Simulation summary

## Ga7As2P2Sb3 [P1]
r²SCAN+SOC results
mixing energy relative to Ga7As4Sb3 and Ga7P4Sb3 in the R3 structure: 1.198 meV per atom

## Pt2GeSi [Pmma]
PET-OMAD-S (machine-learned potential) results
E_form: -0.52 eV atom⁻¹

## ordered In0.75Ga0.25N [P3m1, trigonal], neutral nitrogen vacancy (V_N) (site 1 of 4), simulation box of 32 atoms
PBE+D3(BJ) results
remark: doubtful
total spin magnetic moment of the cell: 0.000 μ_B
largest single-site spin moment (m_max): 0.000 μ_B

## SrCu2Ga [R-3m, rhombohedral], cadmium incorporated on the gallium sublattice (Cd_Ga), doped with 12.5% cadmium
r²SCAN results
lattice constant a: 4.275 Å
c-axis length: 15.96 Å
mean dopant-site bond length (CN = 6): 2.579 Å
per-atom volume change ΔV/V_0: 1.337 %

## TiNiSi4(101) surface [P4/mmm, tetragonal], d_slab = 9.5 Å
PBEsol results
DOS near E_F (about ±0.2 eV): 0.482 states/eV per atom

## HfWNi4 [C2/m], (100) surface, 7.8 Å film
PBE results
DOS near E_F (about ±0.2 eV): 0.912 states/eV per atom

## anatase-type tin dioxide [I4_1/amd, tetragonal]
HSE06@PBE results
calculated lowest direct band-gap energy E_dir: 3.979 eV
expt.: SnO2 (rutile, P42/mnm): band gap = 3.8 eV (powder, UV-vis-NIR diffuse reflectance)

## In2Ga3N5 [R3m]
HSE06@PBE results
calculated largest E_g near the Fermi energy: 1.208 eV
calculated E_gap (HOMO-LUMO): 1.208 eV
expt.: In2Ga3N5 (alloy, P63mc): band gap = 2.05 eV (film, optical transmission)

## bcc radium(110) surface, d_slab = 17.9 Å
r²SCAN+SOC results
work function: 2.34 eV

## Sr2TiSnO6 [Fm-3m]
PBE results
calculated bandgap: 3.05 eV

## Nb6BiSb [Pm-3, cubic]
PBE results
calculated density: 9.718 g/cm3
average nearest-neighbor distance: 2.721 Å
lattice constant a: 5.334 Å
mean separation ⟨d⟩ between antimony and its 12 closest neighbors: 2.975 Å
mean separation ⟨d⟩ between bismuth and its 12 closest neighbors: 2.989 Å

## cubic potassium copper fluoride, gold incorporated on the copper sublattice (Au_Cu), doped with 14.3% gold
PBEsol results
DOS near E_F (about ±0.4 eV): 0.310 states/eV per atom